Computed values

orthorhombic CsCuS (Cmcm, orthorhombic), uniaxially strained by +2.4% along [010] | r2SCAN | volume 34.0 Å³ per atom
monoclinic MgHg3TeSe3 (Cm, monoclinic) | PET-OMat-S (machine-learned potential) | volume 31.3 Å³ per atom
tetragonal HfSnO4 (I4_1/a, tetragonal) | LC-ωPBE | volume 11.0 Å³ per atom
rhombohedral TaW2N3 (R32, rhombohedral) | PET-OMAD-S (machine-learned potential) | volume 10.3 Å³ per atom
SrMg2Ti2O7 (Imm2), -2% uniaxial strain along [100] | rigid-ion Morse (force field) (remark: doubtful) | volume 11.2 Å³ per atom
orthorhombic CaMgSn2O6 (Imm2, orthorhombic) | r2SCAN+D3(BJ) | volume 11.8 Å³ per atom
BaAuO2 (C2/m) | MACE-MPA-0 (machine-learned potential) | volume 18.7 Å³ per atom
monoclinic ZrO2 (P21/c), at 10 GPa | r2SCAN | volume 11.1 Å³ per atom; vs expt.: ZrO2 (P21/c) at ambient pressure: volume = 11.72 Å³/atom (diffraction)